First-principles data

CsNa2BiF6 (space group R3, no. 146); PBEsol; shear modulus (VRH average) 12.23 GPa; VRH-averaged elastic modulus E 32.03 GPa; elastic tensor component C11 50.51 GPa; elastic tensor component C12 25.23 GPa; elastic tensor component C13 17.89 GPa
Pd4CuIn3 (space group P4/mmm, no. 123); PET-MAD-S 1.6 (machine-learned potential); shear modulus (VRH average) 25.58 GPa; VRH-averaged elastic modulus E 71.75 GPa; elastic tensor component C11 126.7 GPa; elastic tensor component C12 119.5 GPa; elastic tensor component C13 117.3 GPa; elastic tensor component C33 143.1 GPa
PbCdSn2Se4 (space group Pmmm, no. 47); LDA; shear modulus (VRH average) 30.31 GPa; VRH-averaged elastic modulus E 78.23 GPa; Poisson's ratio ν_H in the Hill approximation 0.290; polycrystalline longitudinal elastic wave velocity v_l 3.766 km s⁻¹; polycrystalline transverse sound velocity 2.047 km s⁻¹; Debye temperature derived from elastic moduli 232.4 K
Mg2ZrTi3O10 (space group Cm, no. 8); rigid-ion Morse (force field); shear modulus (VRH average) 72.17 GPa; VRH-averaged elastic modulus E 188.6 GPa; max. Γ phonon freq. (computed cell) 1102 1/cm; energy relative to the composition-weighted average of MgTi2O5 and MgZr2O5 in their Cmcm forms 32.70 meV/atom; Poisson's ratio ν_H in the Hill approximation 0.307; polycrystalline longitudinal elastic wave velocity v_l 8.287 km s⁻¹
Sn2PdTeS4Se (space group P1, no. 1); rVV10; shear modulus (VRH average) 18.95 GPa; VRH-averaged elastic modulus E 48.54 GPa; Poisson's ratio ν_H in the Hill approximation 0.281
mercury telluride (space group Pmmn, no. 59); PBEsol; shear modulus (VRH average) 7.09 GPa; VRH-averaged elastic modulus E 18.86 GPa; Poisson's ratio ν_H in the Hill approximation 0.330; polycrystalline longitudinal elastic wave velocity v_l 1.962 km s⁻¹; polycrystalline transverse sound velocity 0.989 km s⁻¹; Debye temperature derived from elastic moduli 98.56 K [expt.: HgTe (F-43m): shear modulus = 14.7 GPa, Young's modulus = 39.4 GPa (290 K, Hill average from single-crystal stiffnesses), Poisson's ratio = 0.344 (isotropic average of measured elastic constants), longitudinal speed of sound = 2.76 km/s (298 K), Debye temperature = 147 K]
SrAl2GaGe (space group Imm2); PET-MAD-S 1.6 (machine-learned potential); shear modulus (VRH average) 26.81 GPa; VRH-averaged elastic modulus E 68.83 GPa; Poisson's ratio ν_H in the Hill approximation 0.284; polycrystalline longitudinal elastic wave velocity v_l 4.527 km s⁻¹; polycrystalline transverse sound velocity 2.487 km s⁻¹; Debye temperature derived from elastic moduli 295.7 K
Ba2HgP2 (space group I4/mmm); PET-OMat-S (machine-learned potential); shear modulus (VRH average) 10.05 GPa; VRH-averaged elastic modulus E 26.91 GPa; elastic tensor component C11 55.20 GPa; elastic tensor component C12 22.81 GPa; elastic tensor component C13 6.30 GPa; elastic tensor component C33 68.44 GPa
SrCa3Cl4Br4 (space group Cm, no. 8); SevenNet-l3i5 (machine-learned potential); shear modulus (VRH average) 9.39 GPa; VRH-averaged elastic modulus E 24.20 GPa; max. Γ phonon freq. (computed cell) 215.1 1/cm; energy relative to the composition-weighted average of SrClBr and CaClBr in their P21/m forms 3.369 meV/atom; Poisson's ratio ν_H in the Hill approximation 0.289; polycrystalline longitudinal elastic wave velocity v_l 3.234 km s⁻¹
Zn3Mg3Se5Te (space group P3m1, no. 156); PET-OMAD-S (machine-learned potential); shear modulus (VRH average) 18.35 GPa; VRH-averaged elastic modulus E 49.10 GPa; elastic tensor component C11 78.72 GPa; elastic tensor component C12 36.50 GPa; elastic tensor component C13 33.04 GPa; elastic tensor component C33 91.15 GPa
NbRhCu4 (space group F-43m, no. 216); MACE-MPA-0 (machine-learned potential); shear modulus (VRH average) 77.16 GPa; VRH-averaged elastic modulus E 203.7 GPa; elastic tensor component C11 303.9 GPa; elastic tensor component C12 131.4 GPa; elastic tensor component C44 71.63 GPa; Poisson's ratio ν_H in the Hill approximation 0.320
CdInBiTe (space group R3m, no. 160); PET-OMat-S (machine-learned potential); shear modulus (VRH average) 13.72 GPa; VRH-averaged elastic modulus E 35.81 GPa; elastic tensor component C11 52.19 GPa; elastic tensor component C12 21.64 GPa; elastic tensor component C13 17.82 GPa; elastic tensor component C33 56.58 GPa
KInSiGeO6 (space group C2, no. 5); MACE-MPA-0 (machine-learned potential); shear modulus (VRH average) 48.83 GPa; VRH-averaged elastic modulus E 123.8 GPa; max. Γ phonon freq. (computed cell) 940.3 1/cm; energy relative to the composition-weighted average of KInGe2O6 and KInSi2O6 in their C2/c forms 4.036 meV/atom; Poisson's ratio ν_H in the Hill approximation 0.268; polycrystalline longitudinal elastic wave velocity v_l 5.957 km s⁻¹
ordered Hg0.5Zn0.5Se (space group Pmc21, no. 26); PET-OMat-S (machine-learned potential); shear modulus (VRH average) 18.86 GPa; VRH-averaged elastic modulus E 49.99 GPa; Poisson's ratio ν_H in the Hill approximation 0.326; polycrystalline longitudinal elastic wave velocity v_l 3.345 km s⁻¹; polycrystalline transverse sound velocity 1.701 km s⁻¹; Debye temperature derived from elastic moduli 189.2 K
Sc2GaN3 (space group P2/m, no. 10); PBEsol; shear modulus (VRH average) 139.3 GPa; VRH-averaged elastic modulus E 342.3 GPa; Poisson's ratio ν_H in the Hill approximation 0.229; polycrystalline longitudinal elastic wave velocity v_l 8.713 km s⁻¹; polycrystalline transverse sound velocity 5.168 km s⁻¹
Y2Cu2Sn2Se5S (space group P1, no. 1); r2SCAN; shear modulus (VRH average) 19.50 GPa; VRH-averaged elastic modulus E 49.93 GPa; max. Γ phonon freq. (computed cell) 258.9 1/cm; Poisson's ratio ν_H in the Hill approximation 0.281; polycrystalline longitudinal elastic wave velocity v_l 3.402 km s⁻¹; polycrystalline transverse sound velocity 1.879 km s⁻¹